First-principles data

crystal, symmetry, system, observed, method, remark, result
tetragonal ZrOS, "P4/nmm, no. 129", -3.6% biaxial strain in the (110) plane, -, r²SCAN, -, ε⊥ (normal to the (110) plane) 2.913 %
AlAsO4, "P3121, no. 152", -0.8% uniaxial strain along [0001], -, GGA-PBE, -, mean ε_trans 0.212 %
platinum boride (Pt3B), "Pnma, no. 62", -, -, r²SCAN, -, V/N 13.3 Å³/atom
gadolinium nickel platinum carbide (Gd4Ni2PtC5), "C2/m, no. 12", -, -, PBE+U, -, unit-cell parameter a 11.47 Å; unit cell dimension b 3.900 Å; c 9.338 Å; angle between the a and c axes of the conventional cell 114.2 °
SrF2, Pnma, -, "SrF2 (fluorite, Fm-3m): density 4.24 g/cm³", GGA-PBE, -, unit-cell parameter a 6.383 Å; unit cell dimension b 3.853 Å; c 7.511 Å; D_calc 4.517 g/cc; mean nearest-neighbour distance 2.489 Å; distance from fluorine to the closest atom in its first coordination shell 2.470 Å
titanium vanadium nitride (Ti4V3N7), "C2/m, no. 12", -, -, GFN1-xTB (tight binding), -, V/N 8.3 Å³/atom
MgZnSi2O6, "R3, no. 146", +1.5% biaxial strain in the (10-10) plane, -, MACE-MPA-0 (machine-learned potential), -, ΔE vs. the undeformed cell 4.175 meV atom⁻¹; mean in-plane stress σ∥ (positive = tensile) 4.681 GPa
Y2Ga3N5, I4/mmm, on the lattice of Y2Sc3N5, -, GGA-PBEsol, without LO-TO splitting, highest-frequency Γ mode without LO–TO splitting 670 cm^-1
silver tantalum phosphide (AgTaP2), "R-3m, no. 166", -, -, SevenNet-0 (machine-learned potential), -, V/N 18.1 Å³/atom
SnGe4Te5, Cm, +1.2% biaxial strain in the (001) plane, -, r²SCAN, -, maximum first-shell bond length around tellurium 3.403 Å; ε⊥ (normal to the (001) plane) -1.417 %
TaBiV2O10, Pm, on the lattice of TaNbV2O10, -, HSE, -, calculated minimum direct band gap 2.190 eV
nickel germanide (Ni5Ge3), "C2/c, no. 15", at 5 GPa, -, GGA-PBEsol, -, V/N 11.7 Å³/atom
WMoS3Se, "P3m1, no. 156", -1.2% biaxial strain in the (0001) plane, -, r2SCAN+D3(BJ), -, hole effective mass (harmonic mean over directions) 0.801 m_e; ΔE vs. the undeformed cell 5.081 meV atom⁻¹; mean in-plane stress σ∥ (positive = tensile) -3.582 GPa
monoclinic InSe, "C2/m, no. 12", -, InSe (phase not stated): electron mass 0.143 m_e, WC, -, conduction-band effective mass 0.20 m_e
niobium tungsten silicide (NbW3Si8), "Cmmm, no. 65", +2% uniaxial strain along [010], -, GGA-PBE, -, calculated electronic band gap 0.00 eV
yttrium scandium indium nitride (YSc2InN4), "Pmm2, no. 25", -, -, GGA-PBEsol, -, E_f -1.43 eV per atom
CuAu-type PtNi, -, at 16 GPa, -, MEAM (force field), -, lowest q = 0 optical phonon frequency ν_opt (minus sign if imaginary) 211.3 cm^-1
CaZnSeTe, "R3m, no. 160", -, -, GGA-PBEsol, -, unit-cell parameter a 4.102 Å; c 20.13 Å; D_calc 5.299 g/cc; mean nearest-neighbour distance 2.811 Å
InSb3Te6, "Cm, no. 8", +3.6% shear strain between [001] and [010], -, r2SCAN+D3(BJ), -, mean nearest-neighbour distance 2.968 Å; distance from antimony to the closest atom in its first coordination shell 2.914 Å; maximum first-shell bond length around antimony 3.221 Å
strontium hafnium tin oxide (Sr2HfSnO6), "P4/mmm, no. 123", -, -, vdW-DF-cx, doubtful: it includes the strain energy of another functional's geometry, E_f -3.10 eV per atom
anti-K2NiF4-type Ca4As2O, -, -1% uniaxial strain along [001], unstrained Ca4As2O (I4/mmm): a = 4.537 Å, GGA-PBEsol, -, unit-cell parameter a 4.517 Å; c 15.12 Å; D_calc 3.509 g/cc; mean nearest-neighbour distance 2.537 Å; distance from oxygen to the closest atom in its first coordination shell 2.259 Å; maximum first-shell bond length around oxygen 2.259 Å
Pb8S6SeTe, R-3m, -, -, PET-OMAD-S (machine-learned potential), -, B0 51 GPa
half-Heusler MgNiBi, "F-43m, no. 216", -, -, PW91, -, density of states within about 0.2 eV of the Fermi energy 0.477 states/eV per atom; average band velocity magnitude at EF 6.809 10⁵ m/s
PtNiGe2, Pmc21, -1.2% biaxial strain in the (001) plane, -, GGA-PBE, -, density of states within about 0.2 eV of the Fermi energy 0.309 states/eV per atom; ΔE vs. the undeformed cell 2.173 meV atom⁻¹; mean in-plane stress σ∥ (positive = tensile) -1.795 GPa
scandium aluminum nitride (ScAlN2), "C2/m, no. 12", +2% biaxial strain in the (001) plane, -, LDA, -, ΔE vs. the undeformed cell 11.16 meV atom⁻¹; mean in-plane stress σ∥ (positive = tensile) 8.961 GPa
ruthenium phosphide (Ru2P), "Pnma, no. 62", "+1% biaxial strain in the (001) plane, other dimensions held", -, GGA-PBE, -, density of states within about 0.4 eV of the Fermi energy 0.915 states/eV per atom
PtCu3, Pm-3m, on the lattice of PtNi3, -, GGA-PBE, without LO-TO splitting, highest-frequency Γ mode without LO–TO splitting 257 cm^-1
Ti2NBr, "P-6m2, no. 187", +2% biaxial strain in the (0001) plane, -, GGA-PBEsol, -, density of states within about 0.2 eV of the Fermi energy 0.606 states/eV per atom; average band velocity magnitude at EF 2.939 10⁵ m/s; ΔE vs. the undeformed cell 11.53 meV atom⁻¹; mean in-plane stress σ∥ (positive = tensile) 6.772 GPa
Sn3S2Se4, "R3, no. 146", -, -, LDA (VWN), -, conduction-band effective mass 0.28 m_e
manganese hafnium tin oxide (Mn2HfSnO6), "R3, no. 146", -, -, HSE, -, magnetic moment per atom 0.00 μB per atom
Al3PAs2, "Imm2, no. 44", "+2% uniaxial strain along [010], other dimensions held", -, GGA-PBEsol, -, hole effective mass (harmonic mean over directions) 0.263 m_e; ΔE vs. the undeformed cell 3.744 meV atom⁻¹; axial stress under uniaxial loading (tensile positive) 2.686 GPa
gallium aluminum phosphide (GaAlP2), "P3m1, no. 156", at 0.5 GPa, -, PW91, without LO-TO splitting, highest-frequency Γ mode without LO–TO splitting 428 cm^-1